First-principles data

## cesium palladium platinum selenide (Cs2Pd2PtSe4) [No. 69]
MACE-MPA-0 (machine-learned potential) results
ΔEf: -0.76 eV/atom

## lithium bismuth chloride (LiBiCl4) [No. 12]
r2SCAN+D3(BJ) results
remark: doubtful: it includes the strain energy of another functional's geometry
ΔEf: -1.47 eV/atom

## ordered In0.6Al0.2Ga0.2P [No. 8]
LDA results
ΔEf: -0.33 eV/atom

## ordered W0.5Mo0.5GeSi [No. 12]
GGA-PBE results
ΔEf: -0.20 eV/atom

## ordered Mg0.5Cd0.25Zn0.25O [No. 6]
LDA results
ΔEf: -2.20 eV/atom

## MoPBr [No. 186], free-standing 2D crystal, 1 monolayer
r2SCAN+D3(BJ)-ATM results
ΔEf: -0.21 eV/atom

## LiBiO3 [R-3]
r2SCAN+D4 results
ΔEf: -1.34 eV/atom

## Zr3GeO8 [No. 10]
WC results
remark: doubtful: it includes the strain energy of another functional's geometry
ΔEf: -3.00 eV/atom

## ordered Sn0.1875Si0.1875Ge0.625 [No. 44]
LDA results
remark: doubtful: it includes the strain energy of another functional's geometry
ΔEf: 0.06 eV/atom

## ordered GeTe0.25Se0.75 [No. 160]
SCAN results
remark: doubtful: it includes the strain energy of another functional's geometry
ΔEf: -0.13 eV/atom

## lanthanum yttrium zirconium oxide (LaY3Zr4O14) [No. 166]
PW91 results
remark: doubtful: it includes the strain energy of another functional's geometry
ΔEf: -3.60 eV/atom

## hafnium silicate [No. 109]
LDA results
remark: doubtful: it includes the strain energy of another functional's geometry
ΔEf: -3.28 eV/atom
expt.: HfSiO4 (I41/amd): formation enthalpy = -2050 kJ/mol (powder, 298 K, drop solution calorimetry)